Calculated properties

Task: estimate the TPSS result for a neutral sulfur vacancy in Na₂O₃S (P3̄) (36-atom cell, μ_i = μ_i(pure element)) (remark: doubtful: it includes the strain energy of another functional's geometry).
Answer: ΔE_f 9.05 eV

Task: estimate the HSE06 hybrid DFT result for the Al₃Co₄Ta(100) surface (I4/mmm) (t_film = 10.2 Å).
Answer: net spin moment 0.46 μB/atom

Q: What does DFT (PBEsol) give for NiRuY₂ (P4/mmm)?
A: The mean atomic volume is 18.7 Å³/atom.

Task: estimate the DFT-LDA result for the (110) surface of B2 ScZn (Pm-3m) (9.3 Å film).
Answer: surface energy per unit area 1.57 J/m²

Q: What does vdW-DF2 give for a freestanding sheet of ReS₆TaW (Cm) (1-layer slab)?
A: The conduction band minimum below the vacuum level is 5.07 eV.

As measured, O3SnZn (R-3) has an optical gap of 3.7 eV (at an unstated temperature, by optical absorption).
Q: What does HSE06 hybrid DFT give for ilmenite-type O₃SnZn (R3̄)?
A: The computed maximum gap around the Fermi energy is 3.424 eV and the computed occupied-unoccupied gap is 3.424 eV.

Q: What does PBEsol+DMFT give for LaRu2SiP (Fmm2)?
A: The largest long-lived d-shell local moment in the paramagnetic state is 0.037 μ_B, the maximum short-time (τ = 0) d-shell moment is 1.440 μ_B and the m*/m_band is 1.066.

Q: What does HSE06 hybrid DFT give for the Ag₂O₂Pd(110) surface (C2/m) (t_film = 11.3 Å)?
A: The average nearest-neighbor distance is 2.073 angstrom, the film thickness t from the outermost nuclear positions is 10.44 angstrom and the shortest interatomic contact is 1.898 angstrom.